DFT results

When Ag₃TeS₃F (#160) is calculated with DFT-PBEsol, the mean atomic volume is 23 A^3/atom.
We ran PET-OMat-S (machine-learned potential) on ZrMnCoSn (F-43m) and found that its longitudinal wave velocity of the polycrystalline aggregate is 5.490 km/s, its vt (polycrystal) is 3.139 km/s and its Debye temperature from elastic constants is 417.2 K.
We ran DFT (LDA) on AuPbSb (#216) and found that its mean density of states in a window of roughly ±0.2 eV centred on EF is 0.307 states/eV per atom and its average band velocity magnitude at EF is 7.429 10⁵ m/s.
When In₃Ga₃PSb₅ (#25) (-2.4% biaxial strain in the (001) plane) is calculated with DFT-PBEsol, the mean density of states in a window of roughly ±0.4 eV centred on EF is 0.392 states/eV per atom, the E_strained − E_unstrained is 8.476 meV atom⁻¹ and the avg. in-plane stress (+ = tension) is -0.953 GPa.
We ran OFR2 on NbSe (#187) and found that its heat of formation is -0.7 eV per atom.
When HRhS₂ (#31) (-0.8% biaxial strain in the (010) plane) is calculated with HSE06+D3, the distance from Rh to its farthest first-shell neighbor is 2.362 angstrom and the relative change in the (010) interplanar spacing is 0.976 %.
When Sc₄CGa₂ (#139) (on the lattice of Y4CGa2) is calculated with vdW-DF-cx (remark: doubtful: the average over energy may be far from the value at the Fermi level itself, and can even change the other way), the mean density of states in a window of roughly ±0.2 eV centred on EF is 0.336 states/eV per atom.
When La₂Pd₄CuGa₃ (#115) is calculated with PET-OMat-S (machine-learned potential), the elastic stiffness constant C44 is 20.87 GPa, the ν_VRH is 0.440, the longitudinal wave velocity of the polycrystalline aggregate is 3.669 km/s, the vt (polycrystal) is 1.203 km/s and the Debye temperature from elastic constants is 150.9 K.
We ran hybrid DFT (HSE06) on Au₂MgGeS₄ (#31) and found that its theoretical bandgap is 2.3 eV.
When VRu₂Zn (#225) is calculated with HSEsol, the elastic stiffness constant C44 is 139.1 GPa, the ν_VRH is 0.326, the longitudinal wave velocity of the polycrystalline aggregate is 6.388 km/s, the vt (polycrystal) is 3.244 km/s and the Debye temperature from elastic constants is 462.5 K.
We ran hybrid DFT (HSE06) on LiAgSnN2 (P-4m2) and found that its theoretical smallest direct gap is 0.255 eV.
We ran rev-vdW-DF2 on Ga₃B₅N₅As₃ (#156) (on the lattice of Al3B5N5As3) and found that its mean density of states in a window of roughly ±0.4 eV centred on EF is 0.307 states/eV per atom.
We ran DFT (r2SCAN) on Pt₂CoNiGe₂ (#115) and found that its mean atomic volume is 14 A^3/atom.
When La2SiO5 (C2/c) (-1.5% biaxial strain in the (001) plane) is calculated with DFT-PBEsol, the static εr is 14.
When In₆BP₂Sb₅ (#160) is calculated with DFT-PBEsol, the heat of formation is 0.2 eV per atom.
We ran DFT (r2SCAN) on AuIn (Pnma) (+1.2% uniaxial strain along [100]) and found that its mean atomic volume is 21 A^3/atom.
When Mg₃Al₂S₆ (#146) is calculated with PET-OMAD-S (machine-learned potential), the bulk modulus K is 38 GPa.
We ran v2-sregTM on Ti₄GeC₂Se (#187) and found that its mean density of states in a window of roughly ±0.2 eV centred on EF is 0.411 states/eV per atom.
We ran MACE-MPA-0 (machine-learned potential) on Ni₈As₂P (#12) (+1.6% biaxial strain in the (001) plane) and found that its E_strained − E_unstrained is 3.679 meV atom⁻¹ and its avg. in-plane stress (+ = tension) is 2.966 GPa.
When Zr₈Zn₂GaPd (#89) is calculated with PET-OMat-S (machine-learned potential), the heat of formation is -0.3 eV per atom.
We ran SOGGA on Ni7Si (Fm-3m) and found that its mean atomic volume is 10 A^3/atom.
When TiSnPtTe₆ (#8) is calculated with r2SCAN+rVV10, the mean atomic volume is 29 A^3/atom.
When CuBC₄N₄ (#215) (-1% biaxial strain in the (110) plane) is calculated with PET-OMat-S (machine-learned potential), the E_strained − E_unstrained is 0.452 meV atom⁻¹ and the avg. in-plane stress (+ = tension) is -0.333 GPa.
In experiments on unstrained Al6C3N2 (R-3m), the volume is 11.08 Å³/atom (diffraction). We ran DFT-PBEsol on Al₆C₃N₂ (#166) (+1% uniaxial strain along [1-100]) and found that its mean atomic volume is 11 A^3/atom.